{"compound": "NiCu3", "space_group": "I4/mmm", "system": "-2% uniaxial strain parallel to [100]", "method": "DFT (r2SCAN)", "volume per atom [Å3/atom]": 11.1}
{"compound": "Sc2YN3", "space_group": "P-3m1", "method": "DFT (PBEsol)", "volume per atom [Å3/atom]": 12.2}
{"compound": "wurtzite indium(III) nitride", "space_group": "P6_3mc", "system": "biaxial ε_∥ = -4.5%, (10-10) plane", "method": "GFN1-xTB (tight binding)", "volume per atom [Å3/atom]": 16.6, "experimental value": "unstrained InN (P63mc): volume 15.39 Å³/atom (diffraction)"}
{"compound": "Sn2ScKO6", "space_group": "Amm2", "system": "16 GPa", "method": "DFT (PBEsol)", "volume per atom [Å3/atom]": 12.0}
{"compound": "Cu2Sb-type MnAlGe", "space_group": "P4/nmm", "system": "-1% uniaxial strain along [001]", "method": "PET-OMat-S (machine-learned potential)", "volume per atom [Å3/atom]": 14.8, "experimental value": "unstrained MnAlGe (P4/nmm): volume 15.15 Å³/atom (diffraction)"}
{"compound": "AlB2-type zirconium diboride", "method": "AM05", "volume per atom [Å3/atom]": 10.0, "experimental value": "volume 10.18 Å³/atom (diffraction)"}
{"compound": "ordered In0.5Ga0.5N", "space_group": "P6_3mc", "method": "GFN1-xTB (tight binding)", "volume per atom [Å3/atom]": 13.9}
{"compound": "Co3Ti3SiGe2", "space_group": "P-62m", "method": "DFT (PBEsol)", "remark": "doubtful", "volume per atom [Å3/atom]": 13.1}
{"compound": "ordered Ge0.1Si0.9", "space_group": "R3m", "method": "DFT (PBEsol)", "volume per atom [Å3/atom]": 20.3}
{"compound": "Ti7Hf2", "space_group": "Amm2", "system": "+2% uniaxial strain parallel to [100]", "method": "DFT (PBE)", "volume per atom [Å3/atom]": 18.7}
{"compound": "ScRh6AsP3", "space_group": "P-6", "method": "MACE-MPA-0 (machine-learned potential)", "volume per atom [Å3/atom]": 14.6}
{"compound": "ordered Ga0.5Al0.5Sb", "space_group": "P3m1", "method": "DFT (PBE)", "volume per atom [Å3/atom]": 30.3}